Computed values

Sr2ZrTiO6 (space group Amm2) was studied in DFT (PBEsol), where its atomic volume equals 13.1 Å3/atom.
When unstrained SiC (P3m1) is measured, the volume is 10.34 Å³/atom (diffraction). Within DFT (PBE), 33R-SiC (+0.5% [1-100] uniaxial strain) is found to have an atomic volume of 10.5 Å3/atom.
NbWS4 (space group P-6m2) (biaxial ε_∥ = -1.6%, (0001) plane) was studied in GFN1-xTB (tight binding), where its density of states N(E) averaged over approximately E_F ± 0.2 eV equals 0.700 states/eV per atom, its ΔE vs. the undeformed cell equals 4.847 meV per atom and its half-trace of the in-plane stress tensor (compression negative) equals -3.194 GPa.
Within PET-OMAD-S+D3(BJ) (machine-learned potential), InGa2N3 (space group Cm) (biaxial ε_∥ = +1%, (100) plane) is found to have a ΔE vs. the undeformed cell of 2.747 meV per atom and a half-trace of the in-plane stress tensor (compression negative) of 3.444 GPa.